Calculated properties

crystal; space group; case; method; electron work function [eV]; measured
IrPtGeSi; Pmc21; (010) surface, 12.2 Å film; DFT (PBE); 4.87; -
bcc Nb(110) slab; -; 4.7 Å thin film; DFT (r2SCAN); 4.48; work function = 4.63 eV ((110) face)